{"formula": "CsCl-type YMg", "xc": "LAK", "polycrystalline shear modulus G [GPa]": 30.1, "aggregate Young's modulus [GPa]": 74.2, "effective isotropic Poisson ratio": 0.231, "c11 [GPa]": 65.1, "c12 [GPa]": 36.4, "c13 [GPa]": 36.4, "experiment": "shear modulus = 26.8 GPa (Voigt average from measured stiffnesses), C11 = 53.3 GPa, C12 = 36.4 GPa"}
{"formula": "szomolnokite (FeSO4·H2O)", "sg": "C2/c", "xc": "revTPSS", "lattice parameter along the a axis [Å]": 6.946, "unit cell dimension b [Å]": 7.839, "lattice parameter c [Å]": 7.677, "β [°]": 115.36, "experiment": "a = 7.086, b = 7.55 Å (295 K, synchrotron powder X-ray diffraction, on the paper's own axes)"}
{"formula": "β-lead(IV) oxide", "sg": "P4_2/mnm, tetragonal", "xc": "HSEsol", "ΔEf [eV atom⁻¹]": -0.83, "experiment": "formation enthalpy = -277.4 kJ/mol (tetragonal, 298 K)"}
{"formula": "delta-yttrium(III) sulfide", "case": "on the r2SCAN structure", "xc": "LC-ωPBE", "theoretical minimum direct energy gap [eV]": 7.20, "experiment": "band gap = 2.58 eV (monoclinic)"}